Computed values

[DFT (PBEsol)] NaRhS2 (space group P-3m1) (remark: doubtful): ε_s = 13.9
[DFT (LDA)] CsSrIrH6 (space group F-43m), with the lattice vectors of CsBaIrH6: average high-frequency dielectric constant = 3.595, long-wavelength index of refraction (isotropic average) = 1.896, optical birefringence (extraordinary minus ordinary) = 0.000
[DFT (PBEsol)] KAlS2 (space group I-4m2): computed VBM–CBM gap = 2.47 eV
[PET-OMat-S (machine-learned potential)] InGa3Al2Sb6 (space group P3m1): compression modulus = 42 GPa
[SCAN+rVV10] barium aluminum oxide (BaAl2O4) (space group C2), -1.2% strain applied along the [001] axis (remark: doubtful): computed VBM–CBM gap = 4.36 eV [measured: BaAl2O4 (P63): optical gap = 6.5 eV (roughly, at 10 K, by ultraviolet excitation spectroscopy, on a powder)]
[MACE-MPA-0 (machine-learned potential)] YC (space group Cmcm), on the lattice of YB: lowest ω_opt(Γ) (< 0 if imaginary) = -477.6 cm-1
[DFT (PBEsol)] ScPdGaAl4 (space group P4/mmm): volume = 16.8 Å^3/atom
[DFT (LDA)] Nb2Tl (space group I4/mmm): computed VBM–CBM gap = 0.00 eV
[DFT (PBEsol)] Si2CGe (space group Fmm2), -1.6% strain applied along the [001] axis: density of states N(E) averaged over approximately E_F ± 0.2 eV = 0.063 states/eV per atom, E_strain = 2.076 meV per atom, stress along the uniaxial loading direction (positive for tension) = -2.550 GPa
[rVV10] HfRuI6 (space group P-31m), -1.5% (0001) biaxial strain: lowest ω_opt(Γ) (< 0 if imaginary) = -46.75 cm-1
[rSCAN] YMo2Si2C (space group P4/mmm): volume = 15.5 Å^3/atom
[DFT (PBEsol)] ZnTa2N4 (space group Fd-3m) (remark: doubtful: the gap is so narrow that the bands may be inverted): m_e* = 0.14 m_e